{"formula": "cubic Cu2Sn3Pb", "sg": "Pn-3m", "xc": "r²SCAN", "heat of formation [eV atom⁻¹]": 0.13}
{"formula": "tetragonal Na2H4InO4Cl", "sg": "P4/nmm", "xc": "SCAN", "electron effective mass m* [m₀]": 0.47}
{"formula": "tetragonal TiNi4Pt5", "sg": "P4/mmm", "xc": "r²SCAN", "remark": "doubtful", "V/N [Å^3/atom]": 13.5}
{"formula": "SrLaAgS2Se", "sg": "Cmcm", "xc": "GW (G0W0 from r2SCAN)", "computed direct band gap [eV]": 2.961}
{"formula": "layered hexagonal MgMoN2", "case": "ε_[11-20] = +1%, uniaxial", "xc": "r²SCAN", "V/N [Å^3/atom]": 9.7, "experiment": "unstrained MgMoN2 (P63/mmc): volume 9.68 Å³/atom (298 K, diffraction)"}
{"formula": "rhombohedral Mn2Fe3Pt3", "sg": "R3m", "xc": "r²SCAN", "magnetic moment [μB per atom]": 0.00}
{"formula": "C7H8Se", "sg": "P21", "xc": "PET-OMat-S+D3(BJ) (machine-learned potential)", "remark": "doubtful: it relaxed to a cell whose proportions differ from the given one's by over 8%", "V/N [Å^3/atom]": 10.5}
{"formula": "hexagonal Nb3SnO6", "sg": "P6_322", "xc": "MACE-MPA-0 (machine-learned potential)", "remark": "without LO-TO splitting", "highest optical phonon frequency at Γ [cm⁻¹]": 564}
{"formula": "rhombohedral PbMo6C3Ge4", "sg": "R3m", "xc": "PET-MAD-S 1.6 (machine-learned potential)", "remark": "without LO-TO splitting", "highest optical phonon frequency at Γ [cm⁻¹]": 893}
{"formula": "tetragonal Ti2Cu2GeSiSb2", "sg": "P-4m2", "xc": "PET-OMat-S (machine-learned potential)", "elastic stiffness constant C44 [GPa]": 44.61, "polycrystalline Poisson's ratio ν (Hill average)": 0.326, "vL (polycrystal) [km/s]": 4.615, "polycrystalline transverse sound velocity [km/s]": 2.347, "Debye temperature ΘD from the average sound velocity [K]": 304.1}
{"formula": "rhombohedral InGaAl3P5", "sg": "R3m", "xc": "r²SCAN", "cell parameter a [Å]": 3.924, "cell length c [Å]": 48.21, "D_calc [g/cm^3]": 3.258, "avg. NN distance rNN [Å]": 2.379, "shortest bond length from P to its first coordination sphere [Å]": 2.349, "longest center-to-vertex distance in the P coordination polyhedron [Å]": 2.545}
{"formula": "trigonal In7GaN5As3", "sg": "P3m1", "xc": "PET-OMat-S+D3(BJ) (machine-learned potential)", "heat of formation [eV atom⁻¹]": 0.04}